Relaxed structures from a DFT study of interstitial Ru in Si2CN4 (Aea2)

They can include metastable forms and reference structures, such as a clean host or a free molecule. Learned potentials proposed many of the starting structures, and made any amorphous part.

A periodic cell (C24N96RuSi48, charge +1, atomic moments summing to 0.9 μB), relaxed in r2SCAN with forces of up to 0.14 eV/Å left:
169
Lattice="0 -13.9259 0 0 0 -14.5487 10.9346 -6.963 -7.2743" pbc="T T T"
C 10.91 -20.827 -21.597
N 10.825 -8.104 -21.619
N 10.228 -17.01 -21.085
Si 7.672 -17.954 -19.397
Si 10.392 -16.602 -19.407
Si 8.739 -9.614 -19.409
N 10.803 -14.968 -19.211
C 10.388 -13.795 -19.2
Ru 8.435 -12.863 -19.169
C 8.176 -6.834 -19.151
N 10.565 -12.546 -19.127
N 8.239 -8.04 -19.123
N 8.103 -5.636 -19.112
N 7.566 -10.68 -18.658
N 8.86 -16.951 -18.646
N 10.252 -9.926 -18.644
N 8.272 -12.682 -16.994
Si 7.719 -11.039 -16.958
Si 4.945 -9.861 -16.982
Si 5.984 -4.177 -16.991
Si 8.71 -16.71 -16.946
Si 10.411 -9.683 -16.941
C 8.289 -13.903 -16.821
N 5.358 -8.231 -16.811
C 5.503 -7.031 -16.831
N 5.663 -5.834 -16.814
C 10.906 -20.82 -16.695
N 8.318 -15.078 -16.561
N 10.784 -8.088 -16.55
N 7.493 -17.707 -16.237
N 10.234 -17.047 -16.219
N 6.182 -10.82 -16.232
N 3.436 -10.202 -16.228
N 8.889 -10.07 -16.195
N 4.746 -3.253 -16.224
Si 7.647 -18.086 -14.56
Si 3.275 -9.816 -14.554
Si 4.897 -16.804 -14.55
Si 10.392 -16.75 -14.528
Si 6.011 -11.168 -14.544
Si 0.499 -11.061 -14.541
Si 8.719 -9.774 -14.502
Si 2.145 -4.188 -14.527
N 5.257 -15.173 -14.301
C 5.462 -13.988 -14.33
C 10.898 -13.941 -14.294
N 5.678 -12.801 -14.313
N 2.956 -8.175 -14.334
C 2.694 -6.999 -14.298
C 8.171 -6.979 -14.285
N 8.028 -5.786 -14.33
N 10.775 -15.138 -14.2
N 0.055 -12.663 -14.24
N 8.309 -8.174 -14.179
N 2.436 -5.821 -14.209
N 6.128 -17.756 -13.806
N 8.867 -17.129 -13.806
N 7.523 -10.803 -13.798
N 2.027 -10.745 -13.802
N 4.784 -10.21 -13.804
N 10.242 -10.142 -13.787
N 0.639 -3.751 -13.794
N 3.384 -3.231 -13.8
Si 8.707 -16.798 -12.126
Si 7.675 -11.167 -12.118
Si 2.162 -11.117 -12.126
Si 4.943 -9.85 -12.123
Si 10.4 -9.82 -12.107
Si 5.959 -4.202 -12.133
Si 0.423 -4.074 -12.117
Si 3.21 -2.864 -12.126
N 2.823 -15.161 -11.855
C 2.634 -13.966 -11.889
C 8.199 -13.983 -11.875
N 2.433 -12.774 -11.868
N 8.057 -12.786 -11.854
N 5.319 -8.225 -11.863
C 5.455 -7.028 -11.899
N 5.593 -5.83 -11.878
N 8.346 -15.177 -11.833
N 10.786 -8.208 -11.794
N 7.477 -17.762 -11.387
N 10.228 -17.168 -11.391
N 6.158 -10.821 -11.366
N 0.664 -10.642 -11.387
N 3.428 -10.209 -11.376
N 8.88 -10.184 -11.373
N 1.98 -3.86 -11.392
N 4.73 -3.238 -11.383
Si 7.64 -18.119 -9.713
Si 4.9 -16.805 -9.709
Si 10.386 -16.784 -9.725
Si 6.008 -11.177 -9.686
Si 0.507 -11.043 -9.72
Si 3.28 -9.818 -9.707
Si 8.719 -9.814 -9.707
Si 2.144 -4.195 -9.709
N 10.736 -15.153 -9.481
C 5.456 -13.988 -9.45
C 10.884 -13.958 -9.473
N 0.086 -12.663 -9.503
N 2.951 -8.185 -9.451
C 2.7 -7.007 -9.471
C 8.157 -7.01 -9.468
N 5.268 -15.177 -9.445
N 5.654 -12.798 -9.383
N 8.286 -8.208 -9.433
N 2.452 -5.826 -9.425
N 8.02 -5.814 -9.438
N 6.128 -17.762 -8.951
N 8.869 -17.151 -8.973
N 2.031 -10.749 -8.959
N 10.24 -10.139 -8.96
N 0.648 -3.77 -8.956
N 3.385 -3.244 -8.966
N 7.537 -10.826 -8.941
N 4.79 -10.197 -8.946
Si 8.721 -16.728 -7.323
Si 2.194 -11.141 -7.291
Si 7.722 -11.072 -7.26
Si 4.941 -9.817 -7.278
Si 10.405 -9.718 -7.303
Si 0.497 -4.161 -7.284
Si 5.99 -4.168 -7.269
Si 3.225 -2.867 -7.295
N 8.324 -15.056 -7.222
C 2.709 -13.969 -7.068
N 0.076 -5.778 -7.056
N 2.856 -15.166 -7.032
C 8.299 -13.876 -7.03
N 2.572 -12.77 -7.041
N 5.333 -8.195 -7.001
C 5.512 -7 -7.011
N 5.706 -5.809 -6.955
N 8.285 -12.659 -6.79
N 7.489 -17.626 -6.526
N 0.679 -10.781 -6.539
N 6.173 -10.806 -6.533
N 3.428 -10.189 -6.529
N 8.874 -10.009 -6.533
N 2.02 -3.84 -6.531
N 4.742 -3.219 -6.533
Si 4.878 -16.778 -4.864
Si 0.524 -11.155 -4.864
Si 6.058 -11.147 -4.864
Si 3.275 -9.853 -4.85
Si 2.174 -4.216 -4.856
N 5.195 -15.087 -4.638
C 5.658 -13.988 -4.643
N 6.205 -12.874 -4.601
N 0.173 -12.784 -4.611
C 2.782 -7.03 -4.607
N 2.555 -5.845 -4.612
C 0.009 -0.051 -4.597
N 3.024 -8.212 -4.542
N 6.144 -17.653 -4.102
N 2.033 -10.784 -4.101
N 4.776 -10.326 -4.095
N 0.667 -3.856 -4.098
N 3.387 -3.229 -4.104
Si 2.188 -11.15 -2.421
Si 0.502 -4.19 -2.417
Si 3.231 -2.88 -2.418
N 2.878 -15.173 -2.158
C 2.704 -13.98 -2.189
N 2.541 -12.784 -2.166
N 0.083 -5.797 -2.123
N 0.681 -10.752 -1.677
N 2.018 -3.849 -1.665

A periodic cell (C24N96RuSi48, charge +3, atomic moments summing to 0.9 μB), relaxed in r2SCAN:
169
Lattice="0 -13.9259 0 0 0 -14.5487 10.9346 -6.963 -7.2743" pbc="T T T"
N 10.247 -17.196 -21.066
Si 7.656 -18.028 -19.408
Si 10.406 -16.791 -19.39
Si 8.79 -9.727 -19.39
N 10.86 -15.184 -19.195
C 8.252 -6.912 -19.166
N 8.017 -5.732 -19.169
N 8.511 -8.09 -19.11
N 7.552 -10.683 -18.657
N 10.293 -10.15 -18.651
N 8.889 -17.089 -18.643
Si 8.731 -16.721 -16.967
Si 7.718 -11.075 -16.989
Si 4.944 -9.786 -16.972
Si 10.444 -9.776 -16.968
Si 6.017 -4.162 -16.99
N 8.325 -15.103 -16.692
C 8.211 -13.902 -16.744
N 8.077 -12.703 -16.726
N 10.881 -8.162 -16.744
C 5.421 -6.968 -16.713
N 5.614 -5.777 -16.727
N 5.208 -8.154 -16.629
N 7.513 -17.708 -16.22
N 10.251 -17.077 -16.226
N 6.192 -10.727 -16.227
N 3.443 -10.265 -16.211
N 8.919 -10.102 -16.224
N 4.779 -3.179 -16.23
Si 4.934 -16.75 -14.581
Si 6.067 -11.059 -14.56
Si 2.182 -4.341 -14.565
Si 7.676 -18.05 -14.544
Si 10.412 -16.718 -14.548
Si 0.534 -11.15 -14.544
Si 3.275 -9.883 -14.545
Si 8.77 -9.741 -14.547
C 5.263 -13.88 -14.36
Ru 2.618 -15.128 -14.324
N 10.755 -15.095 -14.273
N 4.717 -15.013 -14.326
C 0.243 -14.06 -14.339
C 10.924 -13.902 -14.279
N 0.217 -12.87 -14.299
N 5.702 -12.782 -14.35
N 2.846 -8.262 -14.284
N 8.379 -8.12 -14.286
C 2.821 -7.062 -14.268
C 8.15 -6.938 -14.284
N 0.453 -1.373 -14.326
N 2.803 -5.848 -14.192
N 7.901 -5.757 -14.217
N 6.158 -17.581 -13.779
N 8.898 -17.1 -13.793
N 2.065 -10.881 -13.784
N 7.552 -10.731 -13.793
N 4.788 -10.214 -13.789
N 10.275 -10.098 -13.793
N 0.694 -3.992 -13.784
N 3.326 -3.141 -13.843
N 2.727 -15.152 -12.25
Si 8.75 -16.721 -12.118
Si 2.204 -11.083 -12.075
Si 7.713 -11.07 -12.101
Si 4.961 -9.764 -12.123
Si 10.444 -9.765 -12.116
Si 0.523 -4.241 -12.072
Si 6.007 -4.101 -12.106
Si 3.24 -2.902 -12.067
N 5.281 -8.112 -11.96
C 5.436 -6.915 -11.954
N 8.392 -15.09 -11.86
C 2.665 -13.942 -11.938
C 8.236 -13.894 -11.878
N 5.57 -5.715 -11.914
N 2.579 -12.774 -11.758
N 8.065 -12.7 -11.844
N 10.89 -8.167 -11.804
C 0.042 -7.029 -11.837
N 0.175 -5.837 -11.697
N 7.51 -17.67 -11.367
N 10.258 -17.123 -11.373
N 0.684 -10.803 -11.36
N 6.192 -10.697 -11.366
N 3.445 -10.153 -11.37
N 8.922 -10.085 -11.36
N 4.769 -3.118 -11.379
N 2.051 -3.84 -11.34
Si 7.664 -18.041 -9.69
Si 10.424 -16.793 -9.699
Si 4.931 -16.685 -9.678
Si 0.532 -11.109 -9.66
Si 6.043 -11.05 -9.684
Si 3.285 -9.771 -9.685
Si 8.796 -9.735 -9.68
Si 2.225 -4.164 -9.637
N 5.243 -15.046 -9.492
C 5.484 -13.863 -9.47
N 2.886 -8.153 -9.469
N 10.921 -15.214 -9.382
C 0.039 -13.924 -9.437
N 0.151 -12.725 -9.36
N 5.705 -12.682 -9.411
C 2.766 -6.956 -9.434
C 8.275 -6.924 -9.428
N 8.002 -5.751 -9.447
N 8.572 -8.093 -9.339
N 2.652 -5.759 -9.348
N 2.068 -10.748 -8.953
N 6.155 -17.646 -8.946
N 8.906 -17.096 -8.945
N 7.555 -10.673 -8.94
N 10.307 -10.189 -8.944
N 4.808 -10.1 -8.947
N 0.698 -3.803 -8.936
N 3.415 -3.123 -8.946
Si 8.748 -16.705 -7.276
Si 2.231 -11.079 -7.269
Si 7.723 -11.045 -7.269
Si 10.498 -9.899 -7.274
Si 4.971 -9.725 -7.272
Si 0.539 -4.138 -7.256
Si 5.987 -4.081 -7.265
Si 3.257 -2.772 -7.26
N 2.853 -15.089 -6.987
N 8.501 -15.052 -7.022
C 2.729 -13.891 -7.011
C 8.315 -13.858 -7.036
N 2.602 -12.694 -6.97
N 8.151 -12.661 -6.994
N 5.33 -8.098 -7.011
C 5.478 -6.901 -7.035
N 5.629 -5.705 -7
N 0.152 -5.747 -6.945
N 7.504 -17.63 -6.525
N 0.705 -10.719 -6.536
N 6.207 -10.686 -6.526
N 3.454 -10.105 -6.531
N 8.961 -10.04 -6.535
N 2.062 -3.777 -6.526
N 4.778 -3.102 -6.51
Si 0.543 -11.107 -4.875
Si 6.04 -11.062 -4.858
Si 3.289 -9.759 -4.859
Si 2.217 -4.157 -4.864
Si 4.929 -16.682 -4.833
C 0.061 -13.93 -4.607
C 5.478 -13.879 -4.585
N 0.188 -12.732 -4.604
N 5.694 -12.694 -4.599
N 2.886 -8.153 -4.554
C 2.77 -6.954 -4.596
N 2.659 -5.753 -4.564
N 5.245 -15.061 -4.489
N 6.145 -17.669 -4.098
N 2.066 -10.749 -4.115
N 4.801 -10.12 -4.097
N 0.698 -3.83 -4.11
N 3.396 -3.133 -4.093
Si 2.201 -11.125 -2.468
Si 0.526 -4.241 -2.459
Si 3.241 -2.928 -2.421
N 2.562 -12.847 -2.332
C 2.664 -14.021 -2.193
C 0.044 -7.049 -2.176
N 0.115 -5.845 -2.171
N 2.74 -15.232 -1.868
N 0.693 -10.865 -1.675
N 2.061 -3.939 -1.678

A periodic cell (C12N48RuSi24), relaxed in r2SCAN with forces of up to 0.24 eV/Å left:
85
Lattice="10.9346 0 0 5.4673 -6.963 -7.2743 5.4673 6.963 -7.2743" pbc="T T T"
C 11.545 -0.031 -14.374
C 16.201 0.057 -14.325
C 13.548 0.018 -12.286
N 13.558 -1.236 -12.199
C 19.164 0.064 -11.879
N 18.999 1.259 -11.867
N 19.317 -1.133 -11.827
N 13.537 1.155 -11.809
Si 7.662 -4.203 -9.707
Si 13.151 -4.139 -9.678
Si 10.402 -2.821 -9.697
Si 15.879 -2.808 -9.69
Si 11.468 2.82 -9.683
Si 16.925 2.818 -9.713
Si 8.686 4.164 -9.669
Si 14.216 4.157 -9.699
C 16.38 0.007 -9.491
N 16.48 1.206 -9.502
N 10.767 -1.186 -9.424
N 16.277 -1.192 -9.423
C 10.922 0.01 -9.417
N 11.068 1.209 -9.339
N 17.074 -3.811 -8.968
N 8.895 -3.23 -8.963
N 14.346 -3.122 -8.954
N 7.534 3.059 -8.965
N 10.247 3.838 -8.965
N 11.626 -3.789 -8.946
N 12.988 3.203 -8.945
N 15.734 3.805 -8.946
Si 5.976 -4.238 -7.289
Si 11.493 -4.125 -7.272
Si 8.716 -2.909 -7.288
Si 14.224 -2.762 -7.271
Si 7.645 2.694 -7.286
Si 13.179 2.912 -7.263
Si 10.366 4.18 -7.295
Si 15.974 4.171 -7.27
N 5.54 -5.857 -7.092
Ru 7.937 5.901 -7.081
N 11.211 -5.811 -7.012
N 8.358 -1.282 -7.024
N 13.918 -1.106 -7.01
C 8.201 -0.093 -7.025
C 13.708 0.084 -7.004
N 8.053 1.102 -6.956
N 5.835 5.672 -7.041
N 10.209 5.9 -7.034
N 13.496 1.275 -6.941
N 7.502 -3.856 -6.531
N 12.983 -3.714 -6.52
N 10.235 -3.232 -6.522
N 15.718 -3.207 -6.522
N 6.135 3.042 -6.525
N 11.662 3.361 -6.523
N 8.863 3.711 -6.543
N 14.407 3.913 -6.538
Si 10.394 -2.789 -4.862
Si 11.464 2.895 -4.864
Si 8.685 4.114 -4.854
Si 7.68 -4.183 -4.85
Si 13.151 -4.076 -4.844
Si 4.961 -2.837 -4.848
Si 5.981 2.776 -4.83
Si 14.216 4.201 -4.839
N 10.731 -1.136 -4.678
C 10.895 0.061 -4.712
N 11.04 1.261 -4.716
N 5.412 -1.225 -4.607
C 5.498 -0.024 -4.568
N 5.597 1.174 -4.464
N 6.154 -3.835 -4.093
N 11.632 -3.727 -4.1
N 8.888 -3.173 -4.103
N 3.418 -3.088 -4.084
N 7.507 3.144 -4.086
N 12.983 3.212 -4.111
N 4.794 3.803 -4.105
N 10.221 3.857 -4.114
C 8.242 0.02 -2.162
N 2.527 1.128 -2.236
N 8.385 -1.177 -2.148
N 8.09 1.215 -2.117
N 2.645 -1.261 -1.901
C 2.57 0.003 -1.716

A periodic cell (C12N48RuSi24, charge -2), relaxed in r2SCAN with forces of up to 0.53 eV/Å left:
85
Lattice="10.9346 0 0 5.4673 -6.963 -7.2743 5.4673 6.963 -7.2743" pbc="T T T"
C 10.904 -0.004 -14.284
C 16.374 0.004 -14.298
N 19.52 -1.144 -11.926
C 19.093 -0.019 -11.913
N 18.66 1.104 -11.852
N 13.938 -1.175 -11.812
C 13.658 0.004 -11.838
N 13.376 1.182 -11.811
Si 7.702 -4.179 -9.662
Si 13.134 -4.104 -9.667
Si 15.886 -2.858 -9.689
Si 10.394 -2.781 -9.684
Si 16.906 2.827 -9.691
Si 11.415 2.908 -9.7
Si 8.66 4.198 -9.703
Si 14.172 4.164 -9.68
N 16.317 -1.217 -9.571
N 10.988 1.265 -9.571
N 10.776 -1.139 -9.458
C 16.416 -0.014 -9.527
C 10.895 0.063 -9.527
N 16.535 1.186 -9.452
N 17.093 -3.803 -8.913
N 11.616 -3.742 -8.927
N 8.888 -3.131 -8.921
N 14.348 -3.118 -8.929
N 7.478 3.178 -8.923
N 12.925 3.239 -8.938
N 10.196 3.847 -8.922
N 15.682 3.774 -8.927
Si 11.437 -4.131 -7.259
N 13.489 1.095 -7.342
Si 13.137 2.722 -7.286
Si 7.667 2.831 -7.256
Si 15.856 4.12 -7.252
Si 5.975 -4.148 -7.243
Si 8.714 -2.813 -7.247
Si 14.147 -2.755 -7.231
Si 10.409 4.144 -7.24
N 11.003 -5.757 -7.048
N 8.273 -1.195 -6.98
C 8.192 0.008 -7.013
N 8.106 1.212 -7.005
N 5.302 5.76 -7.019
N 5.549 -5.766 -6.928
N 10.822 5.765 -6.933
N 13.671 -1.222 -6.808
C 13.61 0.057 -6.603
N 12.97 -3.85 -6.521
N 7.501 -3.799 -6.5
N 10.235 -3.147 -6.501
N 15.698 -3.14 -6.522
N 11.613 3.132 -6.514
N 6.148 3.161 -6.501
N 14.349 3.737 -6.505
N 8.878 3.811 -6.503
Si 13.078 -4.19 -4.836
Si 7.646 -4.113 -4.819
Si 4.838 -2.77 -4.845
Si 10.395 -2.719 -4.826
Si 11.552 2.737 -4.829
Si 5.979 2.754 -4.822
Si 8.742 4.12 -4.819
Si 14.223 4.145 -4.837
N 4.694 -1.083 -4.576
N 10.601 -1.064 -4.619
Ru 13.556 -0.376 -4.63
C 11.531 -0.194 -4.634
C 4.851 0.175 -4.623
N 5.691 1.108 -4.614
N 11.73 1.068 -4.579
N 11.595 -3.73 -4.08
N 6.154 -3.614 -4.086
N 3.425 -3.37 -4.053
N 8.883 -3.171 -4.077
N 7.493 3.188 -4.075
N 10.231 3.624 -4.073
N 4.789 3.766 -4.074
N 12.97 3.322 -4.032
C 2.697 0.087 -2.674
N 2.725 -1.172 -2.334
C 8.212 0.037 -2.172
N 8.362 -1.159 -2.147
N 8.063 1.234 -2.117
N 2.613 1.192 -2.025

A periodic cell (C12N48RuSi24, charge -1, atomic moments summing to 0.9 μB), relaxed in r2SCAN with forces of up to 0.42 eV/Å left:
85
Lattice="10.9346 0 0 5.4673 -6.963 -7.2743 5.4673 6.963 -7.2743" pbc="T T T"
C 16.425 0.015 -14.272
C 10.847 -0.041 -13.707
N 19.212 -1.1 -11.905
C 19.691 0.084 -11.89
Ru 10.598 1.008 -11.859
N 13.935 -1.176 -11.824
C 13.734 0.008 -11.841
N 13.533 1.201 -11.791
N 19.171 1.27 -11.797
C 10.859 -0.062 -9.991
Si 7.709 -4.116 -9.676
Si 13.137 -4.15 -9.672
Si 15.901 -2.857 -9.653
Si 10.438 -2.763 -9.692
N 10.832 1.201 -9.712
Si 11.435 2.787 -9.68
Si 16.945 2.805 -9.67
Si 14.201 4.121 -9.655
Si 8.738 4.185 -9.662
N 10.861 -1.165 -9.388
N 16.31 -1.234 -9.396
C 16.454 -0.034 -9.435
N 16.585 1.166 -9.402
N 17.1 -3.866 -8.903
N 11.625 -3.789 -8.923
N 14.372 -3.198 -8.92
N 8.909 -3.129 -8.923
N 12.969 3.115 -8.941
N 7.526 3.192 -8.926
N 10.261 3.798 -8.923
N 15.716 3.767 -8.912
Si 14.214 -2.805 -7.251
Si 5.987 -4.197 -7.207
Si 11.487 -4.125 -7.24
Si 8.744 -2.803 -7.247
Si 7.679 2.829 -7.249
Si 13.153 2.833 -7.24
Si 10.418 4.161 -7.245
Si 15.888 4.213 -7.231
N 11.118 -5.753 -6.96
N 13.855 -1.176 -7.008
C 8.205 0.003 -6.997
C 13.677 0.015 -7.018
N 8.074 1.202 -6.995
N 13.504 1.205 -6.962
N 5.347 5.816 -7.019
N 10.781 5.786 -6.988
N 8.322 -1.196 -6.922
N 5.472 -5.734 -6.686
N 7.537 -3.813 -6.507
N 12.997 -3.754 -6.49
N 10.257 -3.166 -6.486
N 15.744 -3.112 -6.507
N 6.165 3.184 -6.51
N 11.631 3.188 -6.499
N 8.903 3.793 -6.494
N 14.358 3.812 -6.513
Si 13.192 -4.154 -4.809
Si 7.706 -4.139 -4.834
Si 10.428 -2.814 -4.808
Si 4.94 -2.746 -4.832
Si 11.515 2.834 -4.816
Si 5.997 2.863 -4.833
Si 8.763 4.139 -4.814
Si 14.205 4.273 -4.836
C 5.534 0.029 -4.57
C 10.988 0.003 -4.576
N 5.639 1.225 -4.567
N 11.198 1.189 -4.563
N 5.448 -1.176 -4.505
N 10.783 -1.185 -4.53
N 6.141 -3.808 -4.115
N 11.643 -3.794 -4.071
N 8.896 -3.167 -4.069
N 3.414 -3.042 -4.08
N 7.518 3.206 -4.071
N 13.006 3.242 -4.066
N 10.263 3.748 -4.057
N 4.786 3.813 -4.089
C 8.18 -0.026 -2.165
N 2.687 1.229 -2.18
N 8.036 1.172 -2.182
N 8.307 -1.226 -2.104
C 2.796 0.03 -2.131
N 2.923 -1.165 -2.023

A periodic cell (C12N48RuSi24, charge +1, atomic moments summing to 0.9 μB), relaxed in r2SCAN with forces of up to 0.23 eV/Å left:
85
Lattice="10.9346 0 0 5.4673 -6.963 -7.2743 5.4673 6.963 -7.2743" pbc="T T T"
C 10.988 -0.05 -14.304
C 16.219 0.013 -13.965
Ru 16.064 1.092 -12.058
N 13.709 -1.103 -11.965
C 18.896 -0.071 -11.961
C 14.248 0.02 -12.009
N 18.344 1.043 -11.973
N 14.075 1.304 -11.956
N 19.383 -1.159 -11.902
N 16.355 1.186 -9.911
Si 7.663 -4.202 -9.737
Si 13.158 -4.151 -9.717
Si 10.403 -2.885 -9.725
Si 15.871 -2.821 -9.686
Si 11.484 2.751 -9.71
Si 16.914 2.844 -9.733
Si 8.732 4.047 -9.739
Si 14.188 4.169 -9.686
C 16.308 -0.017 -9.61
N 10.771 -1.259 -9.466
C 10.953 -0.067 -9.478
N 11.125 1.126 -9.428
N 16.245 -1.172 -9.301
N 11.616 -3.861 -8.971
N 17.09 -3.813 -8.969
N 8.893 -3.257 -8.973
N 14.349 -3.151 -8.953
N 7.503 3.075 -8.973
N 12.993 3.149 -8.968
N 10.247 3.728 -8.979
N 15.706 3.751 -8.945
Si 6.02 -4.192 -7.288
Si 11.431 -4.105 -7.288
Si 8.717 -2.814 -7.322
Si 14.205 -2.822 -7.268
Si 7.693 2.792 -7.272
Si 13.126 2.816 -7.28
Si 15.892 4.109 -7.268
Si 10.387 4.193 -7.316
N 10.716 5.856 -7.187
N 8.22 -1.216 -7.128
C 8.181 -0.013 -7.084
N 5.662 -5.815 -6.995
C 13.644 -0.013 -7.003
N 8.128 1.188 -6.99
N 13.458 1.179 -6.999
N 5.377 5.717 -7.003
N 13.827 -1.207 -6.946
N 10.852 -5.674 -6.777
N 12.975 -3.83 -6.558
N 10.259 -3.054 -6.564
N 8.876 3.82 -6.55
N 7.541 -3.815 -6.546
N 15.727 -3.229 -6.544
N 6.155 3.094 -6.542
N 11.626 3.265 -6.547
N 14.364 3.771 -6.54
Si 13.095 -4.19 -4.893
Si 7.76 -4.137 -4.872
Si 4.968 -2.924 -4.86
Si 10.387 -2.679 -4.88
Si 6.031 2.734 -4.857
Si 11.441 2.922 -4.873
Si 14.232 4.112 -4.868
Si 8.71 4.23 -4.871
N 10.8 -1.084 -4.582
C 5.498 -0.102 -4.586
C 10.905 0.118 -4.62
N 5.717 1.087 -4.583
N 11.012 1.314 -4.589
N 5.276 -1.292 -4.532
N 6.207 -3.916 -4.135
N 11.607 -3.693 -4.135
N 3.465 -3.403 -4.116
N 8.879 -3.056 -4.112
N 7.531 3.194 -4.116
N 12.963 3.232 -4.116
N 4.793 3.708 -4.126
N 10.253 3.921 -4.109
N 2.823 -1.29 -2.315
C 2.686 -0.088 -2.315
N 2.532 1.11 -2.279
N 8.12 1.202 -2.178
C 8.242 0.005 -2.143
N 8.374 -1.19 -2.037

A periodic cell (C12N48RuSi24, charge +3, net moment 1 μB), relaxed in HSE06:
85
Lattice="10.9346 0 0 5.4673 -6.963 -7.2743 5.4673 6.963 -7.2743" pbc="T T T"
C 11.158 -0.091 -14.352
C 16.173 0.079 -14.34
N 13.663 -1.189 -12.269
N 19.344 -1.122 -11.859
C 13.598 0.017 -11.948
C 19.167 0.064 -11.9
N 18.995 1.25 -11.905
N 13.515 1.177 -11.782
Si 7.653 -4.123 -9.748
Si 13.144 -4.145 -9.661
Si 10.396 -2.814 -9.699
Si 15.876 -2.816 -9.685
Si 11.47 2.798 -9.675
Si 16.909 2.784 -9.731
Si 8.7 4.088 -9.69
Si 14.212 4.181 -9.675
C 16.415 -0.024 -9.487
N 16.492 1.171 -9.496
N 10.717 -1.183 -9.415
N 16.332 -1.22 -9.438
C 10.901 0.002 -9.416
N 11.088 1.188 -9.371
N 17.077 -3.852 -8.954
N 14.349 -3.124 -8.952
N 7.506 3.081 -8.958
N 10.24 3.811 -8.959
N 11.617 -3.777 -8.943
N 8.889 -3.261 -8.943
N 12.983 3.209 -8.948
N 15.735 3.782 -8.948
Si 5.977 -4.152 -7.268
Si 11.483 -4.07 -7.272
Si 8.709 -2.869 -7.277
Si 14.204 -2.741 -7.275
Si 7.633 2.664 -7.298
Si 13.17 2.888 -7.271
Si 15.951 4.082 -7.279
Si 10.395 4.178 -7.309
N 5.913 5.638 -7.064
Ru 8.086 5.776 -7.05
N 10.16 5.91 -7.06
N 5.66 -5.874 -7.046
N 11.14 -5.796 -7.029
N 8.288 -1.248 -7.032
N 13.927 -1.096 -7.008
C 8.257 -0.055 -7.009
C 13.701 0.084 -6.997
N 8.235 1.152 -6.933
N 13.478 1.266 -6.933
N 8.782 3.861 -6.577
N 7.507 -3.876 -6.512
N 12.972 -3.706 -6.527
N 10.214 -3.21 -6.511
N 15.695 -3.223 -6.511
N 6.143 3.021 -6.516
N 11.644 3.352 -6.524
N 14.4 3.899 -6.547
Si 13.127 -4.094 -4.856
Si 11.465 2.877 -4.87
Si 14.223 4.218 -4.856
Si 7.657 -4.09 -4.808
Si 4.937 -2.819 -4.836
Si 10.398 -2.767 -4.848
Si 5.968 2.759 -4.813
Si 8.694 4.094 -4.802
N 10.762 -1.128 -4.654
C 10.918 0.061 -4.692
N 11.076 1.253 -4.684
N 5.377 -1.215 -4.604
C 5.491 -0.024 -4.556
N 5.603 1.165 -4.439
N 6.132 -3.823 -4.085
N 11.613 -3.745 -4.108
N 3.397 -3.106 -4.092
N 8.884 -3.143 -4.087
N 7.493 3.163 -4.074
N 12.975 3.243 -4.124
N 4.786 3.802 -4.106
N 10.223 3.83 -4.109
N 2.527 1.111 -2.37
C 2.648 -0.048 -2.21
N 8.422 -1.158 -2.088
C 8.247 0.028 -2.128
N 8.082 1.215 -2.094
N 2.746 -1.25 -1.866

A periodic cell (C12N48RuSi24, charge +2), relaxed in HSE06 with forces of up to 0.14 eV/Å left:
85
Lattice="10.9346 0 0 5.4673 -6.963 -7.2743 5.4673 6.963 -7.2743" pbc="T T T"
C 16.461 -0.046 -14.353
C 10.874 0.028 -14.263
N 18.753 -1.315 -11.903
Ru 16.482 -1.164 -11.899
N 14.362 -1.044 -11.9
C 18.913 -0.089 -11.922
C 13.842 0.083 -11.902
N 18.918 1.099 -11.898
N 13.422 1.185 -11.861
N 16.394 -1.191 -9.754
Si 7.68 -4.202 -9.677
Si 13.124 -4.079 -9.735
Si 10.369 -2.752 -9.716
Si 15.901 -2.849 -9.669
Si 16.917 2.848 -9.669
Si 11.454 2.875 -9.717
Si 8.709 4.134 -9.703
Si 14.188 4.197 -9.711
N 10.702 -1.122 -9.452
C 16.433 0.017 -9.525
C 10.888 0.063 -9.492
N 11.069 1.248 -9.494
N 16.494 1.192 -9.373
N 11.616 -3.718 -8.978
N 8.871 -3.169 -8.966
N 14.368 -3.139 -8.97
N 12.968 3.225 -8.966
N 10.243 3.847 -8.951
N 15.701 3.828 -8.952
N 17.089 -3.812 -8.936
N 7.514 3.137 -8.95
Si 11.463 -4.138 -7.327
Si 8.723 -2.813 -7.286
Si 14.178 -2.816 -7.278
Si 7.651 2.808 -7.264
Si 13.14 2.793 -7.312
Si 10.421 4.11 -7.273
Si 15.845 4.175 -7.267
N 11.101 -5.838 -7.218
Si 5.975 -4.141 -7.249
C 13.642 -0.02 -7.08
N 13.557 1.174 -7.101
N 8.399 -1.179 -7.009
N 13.727 -1.217 -7.018
C 8.214 0.007 -7.007
N 8.028 1.193 -6.956
N 5.234 5.805 -6.965
N 5.57 -5.747 -6.944
N 10.912 5.717 -6.785
N 7.501 -3.773 -6.529
N 12.978 -3.845 -6.545
N 10.231 -3.249 -6.534
N 15.702 -3.124 -6.536
N 11.607 3.081 -6.547
N 6.14 3.211 -6.527
N 8.88 3.815 -6.545
N 14.326 3.78 -6.534
Si 13.132 -4.167 -4.858
Si 7.639 -4.078 -4.855
Si 10.416 -2.861 -4.867
Si 4.908 -2.746 -4.859
Si 11.478 2.698 -4.876
Si 14.104 4.097 -4.864
Si 8.74 4.202 -4.892
Si 5.962 2.892 -4.849
N 10.835 -1.237 -4.636
N 5.175 -1.094 -4.604
C 10.876 -0.043 -4.606
C 5.418 0.083 -4.59
N 10.907 1.162 -4.525
N 5.657 1.261 -4.525
N 11.61 -3.863 -4.095
N 6.149 -3.694 -4.11
N 3.416 -3.225 -4.104
N 8.904 -3.194 -4.104
N 12.982 3.026 -4.103
N 7.487 3.349 -4.116
N 4.722 3.887 -4.13
N 10.326 3.856 -4.15
C 8.2 0.063 -2.278
N 8.04 1.253 -2.279
N 2.794 -1.222 -2.196
N 8.358 -1.127 -2.233
C 2.694 -0.03 -2.151
N 2.591 1.162 -2.042
